Simulation summary

Q: What does DFT (r2SCAN) give for Gd3Ga (Pm-3m, No. 221)?
A: The volume is 26.9 Å³ per atom.

Q: What does hybrid DFT (HSE06) give for PbMgO3 (R-3, No. 148)?
A: The volume is 12.1 Å³ per atom.

Q: What does DFT (r2SCAN) give for AgCdInS3 (Cm)?
A: The volume is 24.9 Å³ per atom.

Q: What does DFT (r2SCAN) give for Chevrel-phase Mo3Se4?
A: The volume is 22.2 Å³ per atom.
When Mo3Se4 (R-3) is measured, the volume is 21.06 Å³/atom (diffraction).

Q: What does r²SCAN+rVV10 give for Bi2In3S7 (Cmc21, No. 36)?
A: The volume is 24.5 Å³ per atom.

Q: What does DFT (r2SCAN) give for Pd8Bi (I4/mmm, No. 139)?
A: The volume is 15.8 Å³ per atom.

Task: estimate the r²SCAN+rVV10 result for PtGaSn (F-43m).
Answer: volume 19.8 Å³ per atom

Task: estimate the DFT (r2SCAN) result for Mg2Zr (C2/m, No. 12).
Answer: volume 22.4 Å³ per atom

Task: estimate the r²SCAN+rVV10 result for ordered In0.5Ga0.5Bi (P4/nmm, No. 129).
Answer: volume 28.8 Å³ per atom

Task: estimate the HSEsol result for Mg3Zn12GeTe16 (I-4m2, No. 119).
Answer: volume 29.4 Å³ per atom

Task: estimate the r²SCAN+rVV10 result for Sc7SbS5 (Cmcm, No. 63).
Answer: volume 18.9 Å³ per atom

Q: What does DFT (r2SCAN) give for Sc15IrW16N48 (P1, No. 1)?
A: The volume is 11.6 Å³ per atom.

Q: What does DFT (r2SCAN) give for La5In2Ge (I4/mcm, No. 140)?
A: The volume is 32.2 Å³ per atom.

Task: estimate the DFT (r2SCAN) result for Pb2Tb2O7 (Fd-3m).
Answer: volume 13.8 Å³ per atom

Task: estimate the DFT (r2SCAN) result for BaPd2In3 (Cmcm).
Answer: volume 24.2 Å³ per atom

Task: estimate the DFT (r2SCAN) result for Sc2Cu3 (Cmcm, No. 63).
Answer: volume 16.4 Å³ per atom

Q: What does DFT (r2SCAN) give for Ti15RuN8 (Imm2)?
A: The volume is 12.2 Å³ per atom.

Task: estimate the DFT (r2SCAN) result for Zr2Ti2Co2In5 (P2/m, No. 10).
Answer: volume 19.1 Å³ per atom

Q: What does r²SCAN+rVV10 give for ordered AlAs0.5P0.5 (P-4m2, No. 115)?
A: The volume is 21.5 Å³ per atom.

Task: estimate the HSEsol result for Mg4Cd8Zn4Te15Se (P1, No. 1).
Answer: volume 31.7 Å³ per atom

Q: What does DFT (r2SCAN) give for otavite (cadmium carbonate)?
A: The volume is 11.5 Å³ per atom.
As measured, it has a volume of 11.39 Å³/atom (diffraction).

Q: What does r²SCAN+rVV10 give for Co2AuTe4 (Fd-3m)?
A: The volume is 22.9 Å³ per atom.

Q: What does DFT (r2SCAN) give for Co3SnSi2 (P1, No. 1)?
A: The volume is 12.3 Å³ per atom.

Task: estimate the DFT (r2SCAN) result for Li3Cd2SbO6 (C2/m, No. 12).
Answer: volume 11.2 Å³ per atom

Task: estimate the hybrid DFT (HSE06) result for hafnium oxide (Pbcn, No. 60).
Answer: volume 12.3 Å³ per atom
In experiments on HfO2 (P21/c), the volume is 11.53 Å³/atom (diffraction).

Task: estimate the r²SCAN+rVV10 result for Ba3Sn2 (P43212, No. 96).
Answer: volume 39.3 Å³ per atom

Q: What does r²SCAN+rVV10 give for Ta4SiTe4 (Pbam, No. 55)?
A: The volume is 26.2 Å³ per atom.
Experimentally, Ta4SiTe4 (Pbam) has a volume of 25.67 Å³/atom (diffraction).

Task: estimate the DFT (r2SCAN) result for dolomite-type barium titanium borate.
Answer: volume 12.0 Å³ per atom
In the lab, it shows a volume of 11.92 Å³/atom (diffraction).

Q: What does r²SCAN+rVV10 give for BaAu2Zn2 (I4/mmm)?
A: The volume is 22.4 Å³ per atom.

Q: What does DFT (r2SCAN) give for SrMg2Sb2 (P-3m1, No. 164)?
A: The volume is 30.4 Å³ per atom.
When it is measured, the volume is 29.96 Å³/atom (diffraction).

Q: What does r²SCAN+rVV10 give for SrSbSe3 (P212121, No. 19)?
A: The volume is 27.5 Å³ per atom.

Q: What does DFT (r2SCAN) give for ZrNiSi2 (Cmcm, No. 63)?
A: The volume is 14.5 Å³ per atom.